Crystal  Space group  System  Theory  Remark  Result  measured
cobalt monosilicide  #62  +0.5% strain applied along the [010] axis  DFT-PBEsol  -  atomic volume 11.3 Å³ per atom  -
K2NaI2Br  #71  -  DFT (LDA)  doubtful: it includes the strain energy of another functional's geometry  energy of mixing ΔE_mix (reference states: K2NaI3 and K2NaBr3, both in space group Immm) 8.557 meV per atom  -
La3AlO  #221  -  DFT-PBEsol  without LO-TO splitting  highest optical phonon frequency at Γ 374 1/cm  -
Hf3ZrSe8  P2/m  -  DFT-PBEsol  doubtful: it relaxed to a cell whose proportions differ from the given one's by over 8%  atomic volume 25.4 Å³ per atom  -
Na2InGaH4  #38  -  PET-OMAD-S+D3(BJ) (machine-learned potential)  without LO-TO splitting  highest optical phonon frequency at Γ 1649 1/cm  -
Sn4Si3C  #156  -  DFT (LDA)  without LO-TO splitting  highest optical phonon frequency at Γ 551 1/cm  -
Ta2Au2In  I4/mmm  -  DFT-HSE06  -  ΔH_f -0.01 eV per atom  -
Au2Tl2I3Br5  P1  +3% biaxial strain in the (001) plane  rVV10  -  minimum optical phonon frequency ω_min at the Γ point (imaginary modes negative) 22.27 1/cm  -
zincblende boron phosphide  #216  -2.4% strain applied along the [001] axis  AM05  -  computed minimum direct band gap 3.074 eV  BP (F-43m): smallest direct gap 4.25 eV (film, photo- and electroreflectance)
In5P4Sb  #160  -  optB86b-vdW  -  ΔH_f -0.13 eV per atom  -
MgZnO2  C2/m  -3% uniaxial strain along [010]  rigid-ion Morse (force field)  -  atomic volume 9.1 Å³ per atom  -
Rh2CoNi  #12  -  DFT-r2SCAN  -  minimum optical phonon frequency ω_min at the Γ point (imaginary modes negative) 115.1 1/cm  -
AuAlSe2  #84  -  r²SCAN+D3(BJ)  doubtful: it includes the strain energy of another functional's geometry  ΔH_f -0.59 eV per atom  -
ScCd2  #191  -  DFT (LDA)  -  density of states within about 0.2 eV of the Fermi energy 0.720 states/eV per atom; avg. Fermi velocity v_F 4.862 10⁵ m/s; arithmetic mean of the Voigt and Reuss shear moduli 41.50 GPa; E_VRH 106.6 GPa; C11 167.4 GPa; C12 62.76 GPa  -
HfNb3Si2C6  #156  -  DFT-PBEsol  -  ΔH_f 0.08 eV per atom  -
NaAg3ZrTe4  #215  -  DFT-HSE06  -  atomic volume 33.2 Å³ per atom  -